First-principles data

| compound | symmetry | case | functional | cell volume per atom [Å^3/atom] | observed |
|---|---|---|---|---|---|
| GaIn2Mg | P1 | - | r²SCAN | 24.5 | - |
| AlMn2Mg | Fm-3m | - | r²SCAN | 15.6 | - |
| Ta2Hf3Mg2N8H2 | P-3m1 | - | r²SCAN | 10.5 | - |
| Tc3Li6N6HF2 | P6_3/mcm | - | HSE | 8.5 | - |
| chalcopyrite CuGaS2 | I-42d | - | r²SCAN | 18.6 | volume = 18.72 Å³/atom (diffraction) |
| TcTaLaO6 | C2/m | - | r²SCAN | 13.6 | - |
| Nb4P3N | P6_3/mmc | spin-restricted | r2SCAN+rVV10 | 14.7 | - |
| bismuth oxide fluoride | R3 | - | r²SCAN | 22.0 | BiOF (P4/nmm): volume = 14.57 Å³/atom (diffraction) |
| Pd2C | C2/m | - | r²SCAN | 13.2 | - |
| Ba3Ti2ReO12B2 | Ima2 | - | r²SCAN | 13.0 | - |
| InCu5O4 | P2_1/c | - | r²SCAN | 13.2 | - |
| CuGe2O5 | Pmma | - | r2SCAN+rVV10 | 12.6 | - |
| RhV6Hf | P4/nmm | - | r²SCAN | 14.5 | - |
| LaYMgO4 | P21/c | - | r²SCAN | 13.5 | - |
| AlInO3 | C2/m | - | r2SCAN+rVV10 | 11.7 | - |
| RuCrF8 | P-1 | - | r2SCAN+U+rVV10 | 12.0 | - |
| Ga2PdZnTe5 | P6_3/mmc | - | r2SCAN+rVV10 | 30.0 | - |
| Ni2Pd4Te | I4/mmm | - | r²SCAN | 15.3 | - |
| NiCdMg3Ca2S7 | R3m | - | r²SCAN | 18.9 | - |
| InHfCo2 | Fm-3m | - | r²SCAN | 15.3 | - |
| Sr3LaWN5 | C2/c | - | r²SCAN | 17.8 | - |
| Ga4Nb6LaB8 | Cmmm | spin-restricted | r²SCAN | 13.9 | - |
| AlNi4MnMg2 | I4/mmm | - | r²SCAN | 12.7 | - |
| FeNi | R-3m | - | r²SCAN | 11.2 | FeNi (P4/mmm): volume = 11.49 Å³/atom (diffraction) |
| Co2TeO6 | P-31m | - | r2SCAN+rVV10 | 10.8 | - |
| CuMoCa2 | P2/m | - | r²SCAN | 27.4 | - |
| Re2Si | Pbam | - | r²SCAN | 13.8 | - |
| Ti2GeO5 | P2_1/c | - | r2SCAN+U | 11.8 | - |
| W7Si3 | P4/nmm | - | r²SCAN | 14.8 | - |
| Cs2LiCu3F12 | R-3m | - | r2SCAN+U | 14.4 | - |
| Ta4LaN4 | I4/m | - | r²SCAN | 13.1 | - |
| Ba4LiB3N6 | Im-3m | - | r²SCAN | 17.3 | - |